Simulation summary

When Ga2B4O9 (C2/m) is calculated with r²SCAN, of the electrons alone, at long wavelengths, the n is 1.644 and the Δn is 0.125.
When RbLiHfSe3 (Cmcm) is calculated with r²SCAN, of the electrons alone, the n is 2.490 and the Δn is 0.656.
We ran r²SCAN, of the electrons alone, at long wavelengths on LaScO3 (R3c) and found that its n is 2.157 and its Δn is 0.091. Experiment gives LaScO3 (Pnma) a refractive index of 2.15 (film, ellipsometry at 400 nm).
We ran r²SCAN, of the electrons alone, at long wavelengths on CsTaB2O6 (Pmn2_1) and found that its n is 1.792 and its Δn is 0.022.
We ran r²SCAN, of the electrons alone, at long wavelengths on Na2TiOBr4 (Imm2) and found that its n is 1.811 and its Δn is 0.120.
When CaPa2N4 (Fd-3m) is calculated with r²SCAN, of the electrons alone, at long wavelengths, the n is 2.516 and the Δn is 0.000.
We ran r²SCAN, of the electrons alone, at long wavelengths on Na3CuOTe (I4mm) and found that its n is 1.943 and its Δn is 0.131.
When bismuth tantalate (C2/c) is calculated with PBEsol, of the electrons alone, at long wavelengths, the n is 2.525 and the Δn is 0.167.
We ran r²SCAN, of the electrons alone, at long wavelengths on Na2ThTi3O9 (P21/c) and found that its n is 2.368 and its Δn is 0.028.
When terbium disilicate (Pnma) is calculated with r²SCAN, of the electrons alone, at long wavelengths, the n is 1.772 and the Δn is 0.015.
When Ca2HgF6 (P-3m1) is calculated with r²SCAN, of the electrons alone, at long wavelengths, the n is 1.594 and the Δn is 0.018.
We ran r²SCAN, of the electrons alone, at long wavelengths on CsVWO6 (Cm) and found that its n is 1.907 and its Δn is 0.204.
We ran PBEsol, of the electrons alone, at long wavelengths on Er5Sc11O24 (P-1) and found that its n is 2.115 and its Δn is 0.014.
We ran PBEsol, of the electrons alone, at long wavelengths on TaO(AsO4) (Pnma) and found that its n is 2.023 and its Δn is 0.273.
When Cd3UO6 (P21/c) is calculated with r²SCAN, of the electrons alone, at long wavelengths, the n is 2.217 and the Δn is 0.060.
When Lu3Al2F15 (P-1) is calculated with r²SCAN, of the electrons alone, at long wavelengths, the n is 1.422 and the Δn is 0.007.